DFT results

At the SevenNet-l3i5 (machine-learned potential) level, BaSrHf2O6 (P4/mmm, #123) (P4/mmm order with 67% unlike pairs) shows a V/N of 15 Å³ per atom.

At the DFT-PBEsol level, KLaSiS4 (P21/m, #11) shows a V/N of 25 Å³ per atom.

According to DFT-PBE, A15 V3Si (Pm-3n) has a V/N of 13 Å³ per atom. Experimentally, V3Si (Pm-3n) has a volume of 13.03 Å³/atom (diffraction).

At the DFT-PBE level, Cd5ZnSSe5 (Pm, #6) (+1.2% uniaxial strain along [010]) shows a V/N of 28 Å³ per atom.

According to MS2, zinc-blende ZnS has a V/N of 20 Å³ per atom. Experimentally, it has a volume of 19.78 Å³/atom (diffraction).

At the EAM (force field) level, Pt3Ni3Al2 (Pmmm) (+0.8% biaxial strain in the (001) plane) shows a V/N of 13 Å³ per atom.

At the PBEsol+D3(BJ) level, AuAlTeSe (Pmm2) (at 8 GPa) shows a V/N of 20 Å³ per atom.

At the GFN1-xTB (tight binding) level, Mo2S3Se (P3m1, #156) (remark: doubtful: it relaxed to a cell whose proportions differ from the given one's by over 8%) shows a V/N of 18 Å³ per atom.

At the DFT-PBEsol level, BiSbO4 (P21/c, #14) (-1.5% biaxial strain in the (001) plane) shows a V/N of 15 Å³ per atom. As measured, unstrained BiSbO4 (C2/c) has a volume of 12.86 Å³/atom (293 K, diffraction).

At the MACE-MPA-0 (machine-learned potential) level, Pb2ZrTiO6 (P4mm, #99) shows a V/N of 15 Å³ per atom.

According to DFT-PBEsol, beta-Si3N4 (+2% biaxial strain in the (10-10) plane) has a V/N of 11 Å³ per atom. When unstrained Si3N4 (P63/m) is measured, the volume is 10.39 Å³/atom (150 K, diffraction).

At the PET-MAD-S 1.6 (machine-learned potential) level, corundum-type Ga2O3 shows a V/N of 10 Å³ per atom. In the lab, Ga2O3 (C2/m) shows a volume of 10.44 Å³/atom (273 K, diffraction).

According to DFT-PBEsol, Na2PdH4 (I4/mmm, #139) has a V/N of 13 Å³ per atom.

At the RPBE level, SnTiSi2O8 (Pmmm) shows a V/N of 10 Å³ per atom.

According to DFT-PBE, Zn4Bi2S (P4/mmm, #123) has a V/N of 26 Å³ per atom.

At the PET-MAD-S 1.6 (machine-learned potential) level, InGaAlSb3 (Imm2) (+0.5% uniaxial strain along [001]) shows a V/N of 31 Å³ per atom.